Computed values

Task: estimate the GGA-PBEsol result for trigonal AuCdSn₂ (P3̄m1) (remark: without LO-TO splitting).
Answer: ω_max(Γ) 162 cm^-1

Q: What does SevenNet-0 (machine-learned potential) give for orthorhombic ScTaO₄ (scandium tantalate) (Cmc2₁) (remark: without LO-TO splitting)?
A: The ω_max(Γ) is 925 cm^-1.

Task: estimate the GGA-PBEsol result for hexagonal-diamond germanium (-0.75% uniaxial strain parallel to [112̄0]) (remark: without LO-TO splitting).
Answer: ω_max(Γ) 292 cm^-1
Experimentally, unstrained Ge (4-layer polytype, P63/mmc) has a highest zone-centre phonon of 299 cm⁻¹ (powder, Raman).

Task: estimate the GGA-PBEsol result for wurtzite gallium antimonide (remark: without LO-TO splitting).
Answer: ω_max(Γ) 221 cm^-1
When GaSb (F-43m) is measured, the highest zone-centre phonon is 226 cm⁻¹ (by Raman scattering, on a bulk sample).

Task: estimate the PET-MAD-S 1.6 (machine-learned potential) result for a sheet of GeTe (-1% biaxial strain in its plane) (remark: without LO-TO splitting).
Answer: ω_max(Γ) 193 cm^-1

Task: estimate the r²SCAN result for cubic V₂MoRu (Fm3̄m) (at 3 GPa) (remark: without LO-TO splitting).
Answer: ω_max(Γ) 260 cm^-1

Task: estimate the MACE-MPA-0 (machine-learned potential) result for Sc2BiO4Br (P4/mmm) (remark: without LO-TO splitting).
Answer: ω_max(Γ) 475 cm^-1

Task: estimate the GFN1-xTB (tight binding) result for InGaN2 (P-4m2) (+0.5% biaxial strain in the (001) plane) (remark: without LO-TO splitting).
Answer: ω_max(Γ) 434 cm^-1